Computed values

[optB88-vdW] Au2TaNb2 (I4/mmm): mean density of states in a window of roughly ±0.2 eV centred on E_F = 0.691 states/eV per atom
[LDA (VWN)] PdYbAs (P-62m): mean density of states in a window of roughly ±0.2 eV centred on E_F = 2.394 states/eV per atom
[r2SCAN+D3(BJ)] VAlSe4 (P2/m), on the lattice of AlTaSe4: mean density of states in a window of roughly ±0.2 eV centred on E_F = 0.540 states/eV per atom, DOS spin polarization near E_F = 43.41 %, maximum local spin moment = 1.010 μ_B
[MS-PBEl] PdCoTi6 (Pm-3): mean density of states in a window of roughly ±0.2 eV centred on E_F = 1.437 states/eV per atom
[GGA-PBEsol] Au3Sr4Sb (I4/mmm): mean density of states in a window of roughly ±0.2 eV centred on E_F = 0.545 states/eV per atom, VRH shear modulus G = 21.74 GPa, modulus of elasticity (Hill average) = 56.00 GPa, elastic stiffness constant C11 = 70.51 GPa, elastic stiffness constant C12 = 31.95 GPa, elastic stiffness constant C13 = 29.61 GPa
[vdW-DF3-opt1] Ga4Rh2Zr3 (P-6), at 16 GPa: mean density of states in a window of roughly ±0.2 eV centred on E_F = 0.282 states/eV per atom
[rMS-RPBEl] NbBaS3 (Pm-3m): mean density of states in a window of roughly ±0.2 eV centred on E_F = 0.286 states/eV per atom
[r2SCAN meta-GGA] Al3Cu2CoHfScLi (Pm): mean density of states in a window of roughly ±0.2 eV centred on E_F = 0.528 states/eV per atom, VRH shear modulus G = 47.71 GPa, modulus of elasticity (Hill average) = 124.1 GPa, ν_VRH = 0.300, speed of sound (longitudinal, polycrystalline) = 5.261 km s⁻¹, aggregate shear-wave velocity V_S = 2.810 km s⁻¹
[WC] IrTiY2Si2 (P-4m2): mean density of states in a window of roughly ±0.2 eV centred on E_F = 1.094 states/eV per atom, DOS spin polarization near E_F = -1.26 %, maximum local spin moment = 0.053 μ_B
[r2SCAN meta-GGA] omega-phase Ti: mean density of states in a window of roughly ±0.2 eV centred on E_F = 0.837 states/eV per atom, average band velocity magnitude at E_F = 2.146 10⁵ m/s, VRH shear modulus G = 70.75 GPa, modulus of elasticity (Hill average) = 177.0 GPa, elastic stiffness constant C11 = 210.5 GPa, elastic stiffness constant C12 = 83.33 GPa [experiment: shear modulus 60 GPa (polycrystal, resonant ultrasound), Young's modulus 152 GPa (polycrystal, resonant ultrasound), C11 178.9 GPa (300 K, measured polycrystal stiffness), C12 90.2 GPa (300 K, measured polycrystal stiffness)]
[OFR2] SnSc2O (P6_3/mmc): mean density of states in a window of roughly ±0.2 eV centred on E_F = 0.460 states/eV per atom
[DFT-LDA] Cu3In2Bi (Amm2): mean density of states in a window of roughly ±0.2 eV centred on E_F = 0.351 states/eV per atom